pirquitasite (Ag2ZnSnS4) (I-4): calculated and measured properties

Density: calculated: HSE06+D3 4.93 g/cm³; r²SCAN 4.77 g/cm³; HSE 4.71 g/cm³; GGA-PBEsol 4.921 g/cm³; r²SCAN+rVV10 4.85 g/cm³ | expt.: 4.822 g/cm³ (pirquitasite, X-ray density, natural mineral)
Lattice constant a: calculated: HSE 5.838 Å; GGA-PBEsol 5.716 Å; r²SCAN 5.818 Å | expt.: 5.786 Å (pirquitasite, natural mineral)
Lattice constant c: calculated: r²SCAN 10.86 Å; HSE 10.94 Å; GGA-PBEsol 10.91 Å | expt.: 10.782 Å (tetragonal); 10.869 Å (tetragonal); 10.829 Å (pirquitasite, X-ray diffraction); 10.779 Å (295 K, joint neutron and X-ray powder Rietveld refinement)